With DFT (PBE), we obtain for V2Ti2CN3 (space group Pmm2) a density of 5.619 g/cm³, a mean distance to the nearest neighbour of 2.074 Å, a lattice constant a of 2.978 Å, a lattice constant b of 4.190 Å, a lattice constant c of 5.960 Å and a mean distance from the V site to its 6 nearest neighbours of 2.100 Å.
With DFT (PBEsol), we obtain for rhombohedral AgCoO$_2$ (space group R-3m, no. 166) a density of 7.966 g/cm³, a mean distance to the nearest neighbour of 2.074 Å and a lattice constant a of 2.801 Å. Experimentally, it has a = 2.873, c = 18.336 Å (3-layer polytype, powder).
With DFT (PBE), we obtain for orthorhombic PbMgF$_4$ (space group Pmn2$_1$, no. 31) a density of 6.204 g/cm³, a mean distance to the nearest neighbour of 2.116 Å, a lattice constant a of 3.876 Å, a lattice constant b of 6.016 Å, a lattice constant c of 7.059 Å and a mean distance from the Pb site to its 9 nearest neighbours of 2.621 Å.
Calculations on monoclinic TiMo$_2$NbO$_8$ (space group C2/m, no. 12) with DFT (PBE) (remark: not the ground state) yield a density of 5.593 g/cm³, a mean distance to the nearest neighbour of 2.008 Å, a lattice constant a of 9.670 Å, a lattice constant b of 5.852 Å, a lattice constant c of 4.835 Å and a β of the conventional cell of 91.01 °.
Calculations on LiAgAu2Br8 (space group P-1) with PBE+D3(BJ) yield a density of 5.952 g/cm³, a mean distance to the nearest neighbour of 2.526 Å, a lattice constant a of 4.083 Å, a lattice constant b of 6.680 Å, a lattice constant c of 11.78 Å and a mean distance from the Br site to its first shell of neighbours of 2.655 Å.
Calculations on NbMo3S8 (space group P-6m2) with rev-vdW-DF2 yield a density of 4.851 g/cm³, a mean distance to the nearest neighbour of 2.426 Å, a lattice constant a of 3.206 Å, a lattice constant c of 24.50 Å and a mean distance from the Nb site to its 6 nearest neighbours of 2.452 Å.
With DFT (PBE), we obtain for Li6LaYAs4 (space group P2/m) a density of 4.269 g/cm³, a mean distance to the nearest neighbour of 2.656 Å, a lattice constant a of 6.921 Å, a lattice constant b of 4.300 Å, a lattice constant c of 7.438 Å and a β of the conventional cell of 90.08 °.
With PBE+D3(BJ), we obtain for hexagonal Ba$_3$Si (space group P6$_3$/mcm, no. 193) a density of 3.433 g/cm³, a mean distance to the nearest neighbour of 3.213 Å, a lattice constant a of 8.078 Å, a lattice constant c of 7.534 Å and a mean distance from the Si site to its 6 nearest neighbours of 3.213 Å.
With DFT-LDA, we obtain for rhombohedral InAuSb$_2$ (space group R3m, no. 160) a density of 7.541 g/cm³, a mean distance to the nearest neighbour of 2.676 Å, a lattice constant a of 4.421 Å, a lattice constant c of 21.68 Å and a mean distance from the Au site to its 4 nearest neighbours of 2.647 Å.
Calculations on cubic PbTiO$_3$ with DFT (PBE) yield a density of 8.050 g/cm³, a mean distance to the nearest neighbour of 2.149 Å, a lattice constant a of 3.969 Å and a mean distance from the Ti site to its 6 nearest neighbours of 1.984 Å. In the lab, PbTiO3 (Pm-3m) shows a = 3.97 Å (cubic). In the lab, PbTiO3 (tetragonal, P4mm) shows a density of 7.999 g/cm³ (single crystal).
Calculations on VS2 (space group P-3m1) with PBE+D3(BJ) yield a density of 3.995 g/cm³, a mean distance to the nearest neighbour of 2.331 Å, a lattice constant a of 3.138 Å, a lattice constant c of 5.607 Å and a mean distance from the S site to its 3 nearest neighbours of 2.331 Å. When VS2 (P-3m1) is measured, a = 3.22, c = 5.75 Å.
Calculations on trigonal HfSi$_3$C$_2$Ge$_2$ (space group P3m1, no. 156) with r²SCAN+rVV10 yield a density of 6.001 g/cm³, a mean distance to the nearest neighbour of 2.101 Å, a lattice constant a of 3.208 Å, a lattice constant c of 13.42 Å and a mean distance from the Hf site to its first shell of neighbours of 2.213 Å.
With DFT (r2SCAN), we obtain for orthorhombic HfMoTi$_2$O$_8$ (space group Pmmm, no. 47) a density of 6.133 g/cm³, a mean distance to the nearest neighbour of 1.992 Å, a lattice constant a of 3.102 Å, a lattice constant b of 6.571 Å, a lattice constant c of 6.619 Å and a mean distance from the Mo site to its 6 nearest neighbours of 2.007 Å.
With DFT (r2SCAN), we obtain for cubic AlCu (space group Pm-3m, no. 221) a density of 5.824 g/cm³, a mean distance to the nearest neighbour of 2.559 Å, a lattice constant a of 2.955 Å and a shortest distance from Cu to another atom of 2.559 Å. As measured, AlCu (body-centered orthorhombic) has a density of 5.13 g/cm³.
With DFT (PBE), we obtain for monoclinic Pd$_4$GeSi$_3$ (space group Pm, no. 6) a density of 7.832 g/cm³, a mean distance to the nearest neighbour of 2.467 Å, a lattice constant a of 5.668 Å, a lattice constant b of 3.496 Å, a lattice constant c of 6.233 Å and a β of the conventional cell of 90.00 °.
With DFT (r2SCAN), we obtain for trigonal HfSi$_5$C$_6$ (space group P3m1, no. 156) a density of 4.830 g/cm³, a mean distance to the nearest neighbour of 1.911 Å, a lattice constant a of 3.143 Å, a lattice constant c of 15.71 Å and a mean distance from the Hf site to its 4 nearest neighbours of 2.101 Å.